- Nb$_{2}$AlC MAX phase: BLYP longitudinal speed of sound 6.90 km/s, transverse speed of sound 4.07 km/s, Debye temperature 541 K; vs measured: longitudinal speed of sound 7.125 km/s (polycrystal, ultrasonic speeds of sound), transverse speed of sound 4306 m/s, or 4.306 km/s (211 MAX phase), Debye temperature 540 K (polycrystal, calorimetric, low-temperature heat capacity)
- RbC8 (Fddd): revTPSS longitudinal speed of sound 8.73 km/s, transverse speed of sound 5.28 km/s, Debye temperature 345 K; vs measured: Debye temperature 361.9 K (calorimetric, low-temperature calorimetry)
- marcasite-type RuSb$_{2}$: optB86b-vdW longitudinal speed of sound 5.09 km/s, transverse speed of sound 3.01 km/s, Debye temperature 353 K; vs measured: Debye temperature 359 K (single crystal, calorimetric, specific heat)
- MgAl2O4 spinel (Fd-3m): r2SCAN+rVV10 longitudinal speed of sound 9.80 km/s, transverse speed of sound 5.45 km/s, Debye temperature 843 K; vs measured: longitudinal speed of sound 9.95 km/s (300 K, isotropic average from single-crystal moduli), transverse speed of sound 5.504 km/s (spinel, single crystal, 298 K, Hill average from single-crystal elastic constants, ultrasonic pulse), Debye temperature 860 K
- SrAuSi$_{3}$ (No. 107): revPBE longitudinal speed of sound 4.58 km/s, transverse speed of sound 2.50 km/s, Debye temperature 305 K; vs measured: Debye temperature 410 K (BaNiSn3 type, polycrystal, calorimetric, specific heat)
- monoclinic Cu$_{2}$GeS$_{3}$ (No. 9): BEEF-vdW longitudinal speed of sound 4.99 km/s, transverse speed of sound 2.70 km/s, Debye temperature 331 K; vs measured: longitudinal speed of sound 5.66 km/s (298 K, ultrasonic), Debye temperature 254 K (300 K)
- half-Heusler TiNiSn (No. 216): r²SCAN longitudinal speed of sound 5.73 km/s, transverse speed of sound 3.24 km/s
- KLuW2O8 (C2/c): r2SCAN+D3 longitudinal speed of sound 4.68 km/s, transverse speed of sound 2.39 km/s, Debye temperature 335 K; vs measured: Debye temperature 303 K (calorimetric, T^3 term of the low-temperature heat capacity)
- YNiC$_{2}$ (No. 38): r2SCAN+D3 longitudinal speed of sound 7.27 km/s, transverse speed of sound 4.26 km/s, Debye temperature 609 K; vs measured: YNiC2 (Cm): Debye temperature 582 K (calorimetric, relaxation calorimetry)
- ε-FeSi: PBE+D3 longitudinal speed of sound 8.27 km/s, transverse speed of sound 4.90 km/s, Debye temperature 734 K; vs measured: Debye temperature 520 K
- CsCl-type TiFe: rev-vdW-DF2 longitudinal speed of sound 7.01 km/s, transverse speed of sound 3.82 km/s, Debye temperature 539 K; vs measured: Debye temperature 529 K (CsCl type, Mossbauer lattice temperature from 78-295 K slope, bare Fe atom mass assumed, 57Fe Mossbauer recoil-free fraction)
- Nb$_{2}$CAs MAX phase: vdW-DF-cx longitudinal speed of sound 6.99 km/s, transverse speed of sound 4.00 km/s, Debye temperature 544 K; vs measured: Debye temperature 520 K (211 MAX phase, calorimetric)
- rock-salt YS: BEEF-vdW longitudinal speed of sound 5.62 km/s, transverse speed of sound 2.99 km/s, Debye temperature 336 K; vs measured: longitudinal speed of sound 5794 m/s (NaCl type, polycrystal), transverse speed of sound 3.18 km/s (from the elastic constants, on a single crystal), Debye temperature 387 K (NaCl structure, from elastic constants, from measured elastic constants)
- BiCuOSe (No. 129): vdW-DF-cx longitudinal speed of sound 3.87 km/s, transverse speed of sound 1.98 km/s, Debye temperature 256 K; vs measured: longitudinal speed of sound 3290 m/s, or 3.29 km/s (298 K), transverse speed of sound 1900 m/s, or 1.9 km/s (298 K), Debye temperature 243 K (polycrystal, from elastic constants, from ultrasonic speeds of sound)
- spinel LiTi$_{2}$O$_{4}$ (No. 227): vdW-DF3-opt2 longitudinal speed of sound 7.82 km/s, transverse speed of sound 4.30 km/s, Debye temperature 648 K; vs measured: Debye temperature 700 K (normal spinel, ceramic, 0 K, calorimetric, heat-pulse calorimetry)
- Pd2Si (P-62m): revPBE+D3 longitudinal speed of sound 5.48 km/s, transverse speed of sound 2.55 km/s, Debye temperature 348 K; vs measured: Debye temperature 337 K (calorimetric, low-temperature specific heat)
- L12 Cu3Au (Pm-3m): SCAN longitudinal speed of sound 4.35 km/s, transverse speed of sound 2.09 km/s, Debye temperature 296 K; vs measured: Debye temperature 285 K (calorimetric, low-temperature limit)
- EuZn$_{2}$P$_{2}$ (No. 164): optB88-vdW longitudinal speed of sound 4.62 km/s, transverse speed of sound 2.66 km/s, Debye temperature 323 K
- HgCr2Se4 (Fd-3m): BEEF-vdW longitudinal speed of sound 3.74 km/s, transverse speed of sound 1.88 km/s, Debye temperature 216 K; vs measured: Debye temperature 540 K (spinel, high temperature range)
- hexagonal VSi$_{2}$: revTPSS longitudinal speed of sound 9.23 km/s, transverse speed of sound 5.79 km/s, Debye temperature 819 K; vs measured: longitudinal speed of sound 8.757 km/s (ultrasonic), transverse speed of sound 5.535 km/s (ultrasonic), Debye temperature 665 K (calorimetric, low-temperature specific heat)
- LaNiC$_{2}$ (No. 38): vdW-DF2 longitudinal speed of sound 5.59 km/s, transverse speed of sound 3.17 km/s, Debye temperature 422 K; vs measured: Debye temperature 445 K (orthorhombic Amm2, calorimetric, low-temperature specific heat)
- YNiSi$_{3}$ (No. 65): r2SCAN+rVV10 longitudinal speed of sound 7.35 km/s, transverse speed of sound 4.47 km/s, Debye temperature 580 K; vs measured: Debye temperature 466 K (orthorhombic Cmmm, single crystal, calorimetric, thermal relaxation calorimetry)
- zinc-blende HgSe (F-43m): vdW-DF-cx longitudinal speed of sound 2.87 km/s, transverse speed of sound 1.23 km/s, Debye temperature 132 K; vs measured: Debye temperature 151 K (zincblende, from elastic constants, low-temperature limit)
- β-FeSe (No. 129): r2SCAN+D3 longitudinal speed of sound 3.13 km/s, transverse speed of sound 1.88 km/s, Debye temperature 212 K; vs measured: Debye temperature 210 K (calorimetric, specific heat)